At the HSE06 + SOC level, Cu2GeSeS2 in Imm2 shows a hole effective mass along the heaviest direction of 16 m₀, a density-of-states mass m_d* for holes of 1.1 m₀ and a 300 K effective density of valence-band states N_V of 2.9e+19 per cm³.
According to HSE06, the chromium tungsten nitride CrWN2 in No. 38 has a hole effective mass along the heaviest direction of 0.72 m₀, a density-of-states mass m_d* for holes of 0.17 m₀ and a 300 K effective density of valence-band states N_V of 1.7e+18 per cm³.
According to HSE06 + SOC, Bi2TeS2 in No. 160 has a hole effective mass along the heaviest direction of 1.0 m₀, a density-of-states mass m_d* for holes of 0.53 m₀ and a 300 K effective density of valence-band states N_V of 9.6e+18 per cm³.
At the HSE06 + SOC level, BiSiTe3 in No. 162 shows a hole effective mass along the heaviest direction of 0.43 m₀, a density-of-states mass m_d* for holes of 0.29 m₀ and a 300 K effective density of valence-band states N_V of 3.9e+18 per cm³.
According to HSE06, the iron tantalum telluride FeTaTe3 in No. 11 has a hole effective mass along the heaviest direction of 1.7 m₀, a density-of-states mass m_d* for holes of 1.4 m₀ and a 300 K effective density of valence-band states N_V of 4.3e+19 per cm³.
According to HSE06 + SOC, orthorhombic black P has a hole effective mass along the heaviest direction of 0.92 m₀, a density-of-states mass m_d* for holes of 0.32 m₀ and a 300 K effective density of valence-band states N_V of 4.6e+18 per cm³. In the lab, P (Cmce) shows a hole mass of 0.26 m_e (black).
At the HSE06 level, the vanadium selenide V2Se3 in No. 11 shows a hole effective mass along the heaviest direction of 0.98 m₀, a density-of-states mass m_d* for holes of 1.3 m₀ and a 300 K effective density of valence-band states N_V of 3.8e+19 per cm³.
At the HSE06 + SOC level, Bi3InSn2Se8 in C2/m shows a hole effective mass along the heaviest direction of 0.87 m₀, a density-of-states mass m_d* for holes of 0.90 m₀ and a 300 K effective density of valence-band states N_V of 2.1e+19 per cm³.
At the HSE06 level, the iron titanium sulfide FeTi3S6 in No. 163 shows a hole effective mass along the heaviest direction of 1.1 m₀, a density-of-states mass m_d* for holes of 1.6 m₀ and a 300 K effective density of valence-band states N_V of 5.1e+19 per cm³.
According to HSE06 + SOC, AgIn3As2Te2 in P-4m2 has a hole effective mass along the heaviest direction of 0.61 m₀, a density-of-states mass m_d* for holes of 0.27 m₀ and a 300 K effective density of valence-band states N_V of 3.6e+18 per cm³.
At the HSE06 + SOC level, BiSb3Te6 in No. 160 shows a hole effective mass along the heaviest direction of 0.30 m₀, a density-of-states mass m_d* for holes of 0.53 m₀ and a 300 K effective density of valence-band states N_V of 9.8e+18 per cm³.
At the HSE06 + SOC level, the strontium zinc antimonide SrZn2Sb2 in No. 164 shows a hole effective mass along the heaviest direction of 0.36 m₀, a density-of-states mass m_d* for holes of 0.23 m₀ and a 300 K effective density of valence-band states N_V of 2.8e+18 per cm³. In the lab, it shows a hole mass of 0.56 m_e (powder, 300 K).
According to HSE06 + SOC, Ag6GeO4(SO4) in No. 141 has a hole effective mass along the heaviest direction of 2.0 m₀, a density-of-states mass m_d* for holes of 1.3 m₀ and a 300 K effective density of valence-band states N_V of 3.8e+19 per cm³.
At the HSE06 + SOC level, GeAs2Te4 in R-3m shows a hole effective mass along the heaviest direction of 0.16 m₀, a density-of-states mass m_d* for holes of 0.48 m₀ and a 300 K effective density of valence-band states N_V of 8.3e+18 per cm³.
At the HSE06 + SOC level, Bi2Se2S in No. 160 shows a hole effective mass along the heaviest direction of 0.87 m₀, a density-of-states mass m_d* for holes of 0.43 m₀ and a 300 K effective density of valence-band states N_V of 7e+18 per cm³.
At the HSE06 + SOC level, the silver mercury indium selenide AgHg2InSe4 in No. 8 shows a hole effective mass along the heaviest direction of 1.7 m₀, a density-of-states mass m_d* for holes of 0.58 m₀ and a 300 K effective density of valence-band states N_V of 1.1e+19 per cm³.